Crystal & Space group & System & measured & Functional & Remark & Result \\
\hline
Zr2SnMoS8 & P2/m & - & - & PBEsol & - & calculated bandgap energy 0.00 eV \\
ordered MoS$_{1.5}$Se$_{0.5}$ & - & ultrathin sheet & - & LDA & - & average nearest-neighbor distance 2.414 Å; separation of the outermost nuclei along the surface normal 3.595 Å; a-axis lattice constant 3.140 Å; lattice parameter b 5.647 Å; average of the 6 shortest interatomic distances from the Mo site 2.442 Å \\
tetragonal SnSi$_{2}$ & No. 139 & - & - & GFN1-xTB (tight binding) & - & average volume per atom 16.7 A^3/atom \\
tetragonal MgLaInO$_{4}$ & No. 107 & - & - & PBEsol & - & calculated minimum direct band gap 1.593 eV \\
cubic YCu & No. 221 & at 4 GPa & YCu (CsCl type, Pm-3m) at ambient pressure: a = 3.476 Å (298 K) & PBEsol & - & a-axis lattice constant 3.372 Å; crystallographic density D$_{x}$ 6.603 g/cm³; average nearest-neighbor distance 2.920 Å; minimum first-shell distance around Cu 2.920 Å; longest Cu–X distance (X = first-shell neighbor) 2.920 Å; (V − V$_{0}$)/V$_{0}$ -4.548 % \\
trigonal ordered Mg$_{0.25}$Zn$_{0.75}$S & No. 156 & - & Mg0.25Zn0.75S (alloy, P63mc): band gap = 3.95 eV (film, 300 K, optical transmission) & PBE & - & calculated minimum direct band gap 2.180 eV \\
orthorhombic TaMo$_{3}$S$_{8}$ & No. 44 & (010) plane strained biaxially by -1.5% & - & r2SCAN+D3(BJ) & - & a-axis lattice constant 3.165 Å; lattice parameter b 24.51 Å; lattice parameter c 5.486 Å; crystallographic density D$_{x}$ 5.658 g/cm³; average nearest-neighbor distance 2.401 Å; minimum first-shell distance around Ta 2.421 Å \\
trigonal ordered Hf$_{0.5}$Zr$_{0.5}$SSe & No. 156 & - & - & PBE+D3(BJ) & - & a-axis lattice constant 3.670 Å; lattice parameter c 11.81 Å; crystallographic density D$_{x}$ 5.925 g/cm³; average nearest-neighbor distance 2.588 Å \\
rhombohedral PtCu$_{5}$Al$_{2}$ & No. 166 & - & - & EAM (force field) & - & average volume per atom 12.9 A^3/atom \\
orthorhombic ordered In$_{0.5}$Ga$_{0.5}$Te & No. 23 & - & - & SevenNet-0 (machine-learned potential) & doubtful: it relaxed to a cell whose proportions differ from the given one's by over 8% & average volume per atom 31.6 A^3/atom \\
γ-molybdenum monocarbide & No. 187 & - & density = 8.774 g/cm³ (WC type, 298 K, theoretical, from lattice constants), a = 2.9 Å (γ, hexagonal) & PBEsol & - & crystallographic density D$_{x}$ 8.810 g/cm³; average nearest-neighbor distance 2.182 Å; a-axis lattice constant 2.892 Å; lattice parameter c 2.809 Å; average of the 6 shortest interatomic distances from the Mo site 2.182 Å \\
Sc2GeSnO6 & R3 & - & - & PBE & - & hole eff. mass (directional harmonic avg.) 2.237 m_0 \\
tetragonal NiCuAl$_{2}$ & No. 99 & - & - & WC & doubtful: it includes the strain energy of another functional's geometry & formation energy -0.32 eV per atom \\
rhombohedral Pd$_{4}$Ni$_{3}$ & No. 166 & alternating spin-up and spin-down (11$\bar{2}$0) planes & - & r²SCAN & doubtful & density of states within about 0.4 eV of the Fermi energy 0.936 states/eV per atom \\
tetragonal Ca$_{2}$TiNbO$_{6}$ & No. 123 & in the unit cell of Sr$_{2}$TiNbO$_{6}$ & - & PBE & - & density of states within about 0.2 eV of the Fermi energy 0.206 states/eV per atom \\
baddeleyite titanium dioxide & - & (001) plane strained biaxially by -0.8% & - & PBEsol & - & longest O–X distance (X = first-shell neighbor) 2.158 Å; lattice strain perpendicular to the (001) planes 0.638 % \\
monoclinic SnSi$_{2}$O$_{6}$ & No. 5 & -1.5% strain along the [100] axis, no transverse cell relaxation & - & r2SCAN+D3(BJ) & - & calculated bandgap energy 3.84 eV \\
rhombohedral ordered K$_{0.5}$Li$_{0.5}$NbO$_{3}$ & No. 155 & - & - & SevenNet-l3i5 (machine-learned potential) & - & average volume per atom 12.6 A^3/atom \\
AgAlNCl & R3m & - & - & vdW-DF-cx & - & average volume per atom 19.5 A^3/atom \\
cubic In$_{2}$AuSb & No. 216 & - & - & LDA & - & average volume per atom 22.9 A^3/atom \\
rhombohedral perovskite lanthanum gallate & - & - & - & PBE & - & formation energy -2.68 eV per atom \\
trigonal ordered VS$_{1.5}$Se$_{0.5}$ & No. 164 & - & - & LDA & - & density of states within about 0.4 eV of the Fermi energy 0.656 states/eV per atom; near-E$_{F}$ spin polarization -8.33 %; largest atomic spin magnetic moment 0.611 Bohr magnetons \\
monoclinic YLaSi$_{2}$O$_{7}$ & No. 5 & - & - & MACE-MPA-0 (machine-learned potential) & without LO-TO splitting & highest optical phonon frequency at Γ 982 1/cm \\
monoclinic ordered W$_{0.75}$Mo$_{0.25}$Ge$_{0.25}$Si$_{1.75}$ & No. 8 & - & - & PBEsol & - & average volume per atom 13.5 A^3/atom \\
monoclinic ordered MnS$_{0.5}$Te$_{0.5}$ & No. 6 & under uniaxial strain of +0.75% in the [100] direction & - & r2SCAN+rVV10 & - & magnetic moment 0.00 μB/atom \\
orthorhombic ordered Zr$_{0.5}$Ti$_{0.5}$H & No. 47 & - & - & PBEsol & - & average volume per atom 11.2 A^3/atom \\
trigonal Ti$_{2}$MoN$_{3}$ & No. 164 & - & - & LDA & doubtful: it includes the strain energy of another functional's geometry & formation energy -1.65 eV per atom \\
tetragonal ordered Ba$_{0.5}$Sr$_{0.5}$TiO$_{3}$ & No. 123 & under uniaxial strain of +1% in the [001] direction & - & PBEsol & - & mean strain normal to the load axis -0.242 % \\
monoclinic ordered Ge$_{0.25}$Si$_{0.75}$ & No. 8 & (001) plane strained biaxially by -3% & - & HSE06@PBE & - & calculated minimum direct band gap 0.930 eV \\
LiBiZr2O6 & P4/mmm & - & - & MACE-MPA-0 (machine-learned potential) & - & lowest zone-center optical phonon frequency (negative if imaginary) -245.6 1/cm \\
trigonal Cd$_{2}$Ga$_{2}$O$_{5}$ & No. 164 & - & - & GW (G0W0 from PBE) & - & calculated minimum direct band gap 1.618 eV \\
monoclinic PtPdTe$_{4}$ & No. 10 & (001) plane strained biaxially by +1% & - & PBEsol & - & a-axis lattice constant 5.163 Å; lattice parameter b 4.082 Å; lattice parameter c 6.946 Å; crystallographic density D$_{x}$ 9.210 g/cm³; average nearest-neighbor distance 2.690 Å; minimum first-shell distance around Pt 2.679 Å \\